Compound & Space group & Case & Theory & Remark & Volume per atom [Å³ per atom] & experimental value \\
\hline
CuGaOTe & #156 & under 3 GPa & GGA-PBE & - & 19 & - \\
CoAl7 & Pmmm & +1% biaxial strain in the (001) plane & SevenNet-l3i5 (machine-learned potential) & doubtful: it relaxed to a cell whose proportions differ from the given one's by over 8% & 15 & - \\
Ca$_2$CdGe & #69 & +1% uniaxial strain parallel to [001] & PET-OMat-S (machine-learned potential) & - & 26 & - \\
t-ZrO$_2$ & - & -2% equibiaxial strain in (110) & rigid-ion Morse (force field) & doubtful & 11 & unstrained ZrO2 (P42/nmc): volume = 11.13 Å³/atom (diffraction) \\